Within DFT-HSE06, Zn3Fe2SiS8 [P21, no. 4] is found to have a theoretical least direct gap of 2.44 eV.

Within DFT-HSE06, Ag2NbSbO6 [C2, no. 5] is found to have a theoretical least direct gap of 2.55 eV.

Within DFT-HSE06, Ru2OBr2Cl4 [Cm, no. 8] is found to have a theoretical least direct gap of 1.26 eV.

MnFeGeO4 [Pnma, no. 62] was studied in r2SCAN+U+rVV10, where its theoretical least direct gap equals 1.59 eV.

Within DFT-HSE06, CaNb2O4 [Pbcm] is found to have a theoretical least direct gap of 2.36 eV.

Within DFT-r2SCAN, Sc2MoO6 [Pbca, no. 61] is found to have a theoretical least direct gap of 2.81 eV.

fluorite-type strontium chloride was studied in DFT-HSE06, where its theoretical least direct gap equals 6.83 eV. Experiment gives it a band gap of 7.5 eV (Cl K and L2).

Within DFT-HSE06, ordered Mg0.5Cd0.5Te0.5Se0.5 [R3m, no. 160] is found to have a theoretical least direct gap of 1.83 eV and a theoretical band gap with spin-orbit coupling of 1.53 eV.

LiCa2CuSeS2 [R-3m, no. 166] was studied in DFT-HSE06, where its theoretical least direct gap equals 2.82 eV.

MgTa2O5 [C2, no. 5] was studied in DFT-r2SCAN, where its theoretical least direct gap equals 0.79 eV.

Within DFT-HSE06, MgSc2S4 [C2/m] is found to have a theoretical least direct gap of 2.20 eV. Experimentally, MgSc2S4 (Fd-3m) has a band gap of 3.0 eV (powder, 300 K, optical).

Within DFT-HSE06, TlZr3F13 [P-3m1, no. 164] is found to have a theoretical least direct gap of 5.99 eV.

Within r2SCAN+U, MgMn2MoO6 [P-1, no. 2] is found to have a theoretical least direct gap of 1.26 eV.

Within r2SCANh, ZnZrN2 [R-3m] is found to have a theoretical least direct gap of 3.42 eV, a density of 6.80 g/cm³ and an energy above competing phases of 102 meV/atom.

Bi3OsO7 [P21, no. 4] was studied in DFT-HSE06, where its theoretical least direct gap equals 1.87 eV.

Within r2SCAN+rVV10, CuCdSi3As5 [Pca21, no. 29] is found to have a theoretical least direct gap of 0.85 eV.

Cd3MnFe4Ga4S16 [P-42m, no. 111] was studied in DFT-HSE06, where its theoretical least direct gap equals 2.14 eV.

Within DFT-HSE06, ordered Cd0.5Zn1.5AsI [C2, no. 5] is found to have a theoretical least direct gap of 1.92 eV, a density of 5.01 g/cm³ and an energy above competing phases of 7 meV/atom.

W26S53 [P1] was studied in DFT-HSE06, where its theoretical least direct gap equals 1.73 eV.

MgB2C3 [C2/c] was studied in DFT-r2SCAN, where its theoretical least direct gap equals 1.06 eV.

Within DFT-HSE06, BaMn3FeF11 [P63, no. 173] is found to have a theoretical least direct gap of 2.46 eV.

BiCo2GaO5 [Pca21, no. 29] was studied in r2SCAN+U+rVV10, where its theoretical least direct gap equals 1.84 eV.

Within DFT-HSE06, lithium nitrate [P4332, no. 212] is found to have a theoretical least direct gap of 5.92 eV.

Within DFT-r2SCAN, Hf3GeO8 [I-42m, no. 121] is found to have a theoretical least direct gap of 5.39 eV.

Y2ZrO5 [Pnma, no. 62] was studied in DFT-HSE06, where its theoretical least direct gap equals 4.70 eV.

Mg3Be4As4Se [R-3m] was studied in DFT-HSE06, where its theoretical least direct gap equals 2.69 eV.

Within DFT-HSE06, Rh(NO2)3 [R-3] is found to have a theoretical least direct gap of 3.58 eV.

Within r2SCAN+U, tetragonal copper ferrite [I41/amd, no. 141] is found to have a theoretical least direct gap of 0.99 eV.

ZnAu2GeS4 [I-4] was studied in DFT-HSE06, where its theoretical least direct gap equals 2.38 eV.

Within DFT-HSE06, ordered Ba0.5Ca0.5Be2P2 [Cmmm, no. 65] is found to have a theoretical least direct gap of 1.37 eV.

Within DFT-HSE06, magnesium telluride [P4/nmm, no. 129] is found to have a theoretical least direct gap of 2.58 eV. As measured, MgTe (F-43m) has a band gap of 3.5 eV (quoted in the Experimental column of Table 1).

MgSc3GeN5 [Pm, no. 6] was studied in DFT-r2SCAN, where its theoretical least direct gap equals 1.21 eV.